DFT results

* C5P4 (R3c, rhombohedral): PBEsol+D3(BJ) average volume per atom 16.4 Å^3/atom
* C2Cl4N3P (Cmcm, orthorhombic), at 1 GPa: r²SCAN+D3(BJ) average volume per atom 18.1 Å^3/atom
* NiFe3Si4 (R3, rhombohedral), at 7.5 GPa: SevenNet-l3i5 (machine-learned potential) average volume per atom 10.7 Å^3/atom
* Ag2Co3Ti2 (R3m, rhombohedral): PBEsol average volume per atom 13.8 Å^3/atom
* Ru8Ta (I4/mmm, tetragonal): r²SCAN average volume per atom 14.1 Å^3/atom
* CoCr3Mn (I4mm, tetragonal): r²SCAN (remark: doubtful) average volume per atom 12.8 Å^3/atom
* WMoBaO6 (P-31m, trigonal): SevenNet-l3i5 (machine-learned potential) average volume per atom 16.2 Å^3/atom
* ordered SrZr0.75Ti0.25O3 (P4/mmm, tetragonal), at 2 GPa: PBEsol average volume per atom 13.4 Å^3/atom
* In3AlN2As2 (Pmm2): PET-MAD-S 1.6 (machine-learned potential) average volume per atom 19.8 Å^3/atom
* beta-CuCNS (R3m), +1.6% uniaxial strain along [11-20]: HSE06 average volume per atom 18.1 Å^3/atom [measured: unstrained CuCNS (Pbca): volume 16.53 Å³/atom (diffraction)]
* Cd2SnSe3S (Cm), +3.6% uniaxial strain along [001]: PBEsol average volume per atom 28.3 Å^3/atom
* SnAl2ZnLa (I4mm, tetragonal): PBEsol average volume per atom 21.5 Å^3/atom